First-principles data

HSE06@PBE gives RuSe2 (space group Pa-3) (at 4.5 GPa) a computed direct gap E_g,dir of 1.106 eV. LDA gives rock-salt ScSe (space group Fm-3m) an average DOS within approximately ±0.2 eV of the Fermi level of 0.575 states/eV per atom, a Fermi-surface average of v_F of 6.805 10⁵ m/s, a Hill-averaged shear modulus G_H of 48.70 GPa, an E_VRH of 125.5 GPa, an elastic stiffness constant C11 of 245.0 GPa and an elastic stiffness constant C12 of 26.00 GPa. As measured, CdTe (P63mc) has a band gap of 1.47 eV (film, UV-Vis absorption). HSE06@PBE gives wurtzite cadmium telluride (at 6 GPa) a computed direct gap E_g,dir of 1.773 eV. r2SCAN predicts that barium indium tantalate (space group Fm-3m) has a volume of 14.4 Å3/atom.